ThCr2Si2-type SrCo₂Si₂, +0.5% equibiaxial strain in (001)
functional: r2SCAN
calculated E_g: 0.0 eV

ZrNi2Si2 [I4/mmm], at 7.5 GPa
functional: PBEsol
elastic stiffness constant C33: 337.2 GPa
elastic stiffness constant C44: 117.1 GPa
Hill-averaged Poisson ratio: 0.304
aggregate compressional wave velocity V_P: 7.156 km s⁻¹
shear sound speed (polycrystalline): 3.798 km s⁻¹
Debye temperature from elastic wave velocities: 538.4 K

orthorhombic Ba₅P₄ [No. 64], +3% (001) biaxial strain, out-of-plane dimension fixed
functional: HSE06
calculated E_g (direct): 1.796 eV

Ag2PbGeCl6 [R3]
functional: r2SCAN
formation energy from the elements: -0.9 eV/atom

orthorhombic ordered Cd₀.₅Zn₀.₅Se₀.₅Te₀.₅ [No. 25]
functional: Stillinger-Weber (force field)
average volume per atom: 28 A^3/atom

rhombohedral AgCuF₆ [No. 148], -1.2% equibiaxial strain in (11-20)
functional: HISS
calculated E_g: 3.6 eV

orthorhombic Sr₃Cu₂O₅ [No. 71]
functional: r2SCAN-L
remark: doubtful: it includes the strain energy of another functional's geometry
formation energy from the elements: -2.1 eV/atom

trigonal CdHg₅Te₆ [No. 157]
functional: r2SCAN
highest Gamma-point phonon wavenumber of the calculated cell: 144.1 cm⁻¹
ΔH_mix relative to CdTe (P63mc) and HgTe (P63mc): 2.570 meV/atom

Ti5Pd [Cmmm], +1% uniaxial strain along [100]
functional: LDA
calculated E_g: 0.0 eV

orthorhombic Ba₂Au₄ZnGaIn₂ [No. 21], -1% equibiaxial strain in (001)
functional: r2SCAN+SOC
average volume per atom: 24 A^3/atom

cubic Hf₃TaC [No. 221]
functional: WC
average volume per atom: 18 A^3/atom

rhombohedral CaAl₂S₄ (calcium thioaluminate) [No. 166]
functional: HSE06+D3(BJ)
incompressibility: 47 GPa

Sc3Ir2Ag [Cmmm]
functional: vdW-DF-cx
remark: doubtful: it includes the strain energy of another functional's geometry
formation energy from the elements: -0.8 eV/atom

orthorhombic YBiOS₂ [No. 46]
functional: PBEsol
cell parameter a: 5.577 Å
b: 6.681 Å
unit-cell parameter c: 10.76 Å
crystal density: 6.263 g/cm3
⟨d_NN⟩: 2.434 Å

orthorhombic ordered Cd₀.₅Hg₀.₅S₀.₂₅Te₀.₇₅ [No. 25]
functional: r2SCANh
calculated E_g (direct): 0.641 eV

CsRhS2 [R-3m]
functional: PBEsol
calculated E_g: 0.9 eV

orthorhombic CaS₃ (calcium trisulfide) [No. 41]
functional: DD-RSH-CAM
calculated E_g: 2.4 eV

ilmenite-type NaNbO3 [R-3]
functional: PBEsol+DMFT
highest long-lived on-site d-electron moment in the paramagnetic (PM) phase: 0.013 μB
largest instantaneous d-shell moment m_inst: 1.362 μB

orthorhombic Li₃BrCl₂ [No. 44]
functional: evGW0@r2SCAN
calculated E_g: 8.4 eV

hexagonal Hf₂PbN [No. 194]
functional: LDA
mean density of states in a window of roughly ±0.2 eV centred on E_F: 0.394 states/eV per atom

orthorhombic Al₄N₃As [No. 25]
functional: HSEsol
frequency of the lowest Γ-point optical mode (negative values denote imaginary frequencies): 129.6 cm⁻¹

KScTe2 [R3m]
functional: r2SCAN
mean electronic dielectric constant ε_∞: 7.010
isotropically averaged refractive index n(λ → ∞): 2.648

monoclinic HfMnAu₄ [No. 12]
functional: LDA
remark: doubtful: it includes the strain energy of another functional's geometry
formation energy from the elements: -0.2 eV/atom

rhombohedral PbSnO₃ (lead metastannate) [No. 148]
functional: PBEsol
calculated E_g: 2.9 eV
lab value: PbSnO3 (Fd-3m): band gap 2.8 eV (powder, UV-vis diffuse reflectance)

cubic ordered Li₃Sb₀.₂₅As₀.₇₅ [No. 221]
functional: r2SCAN
m_e*: 0.38 m_e

monoclinic WAs₂ (tungsten diarsenide) [No. 12], +1% (001) biaxial strain, out-of-plane dimension fixed
functional: r2SCAN
remark: without LO-TO splitting
highest-frequency Γ mode without LO–TO splitting: 277 cm⁻¹

monoclinic TaAu₄ [No. 12], lattice fixed to that of VAu₄
functional: HISS
mean density of states in a window of roughly ±0.4 eV centred on E_F: 0.575 states/eV per atom

rhombohedral SrNiAuGa [No. 160]
functional: MACE-MPA-0 (machine-learned potential)
frequency of the lowest Γ-point optical mode (negative values denote imaginary frequencies): 67.33 cm⁻¹

orthorhombic ordered AgGe₀.₅Si₀.₅Se₂ [No. 42]
functional: LDA
average volume per atom: 23 A^3/atom

tetragonal Ti₃W₂V [No. 123]
functional: PBEsol
remark: not the ground state; doubtful
mean density of states in a window of roughly ±0.2 eV centred on E_F: 1.838 states/eV per atom
shear modulus (VRH average): 37.09 GPa
Young's modulus (Voigt–Reuss–Hill average): 104.2 GPa
elastic stiffness constant C11: 231.4 GPa
elastic stiffness constant C12: 159.9 GPa
elastic stiffness constant C13: 156.6 GPa

orthorhombic Gd₃C [No. 71]
functional: r2SCAN
remark: without LO-TO splitting
highest-frequency Γ mode without LO–TO splitting: 346 cm⁻¹

HfZr2WN4 [P2/m]
functional: r2SCAN
formation energy from the elements: -1.4 eV/atom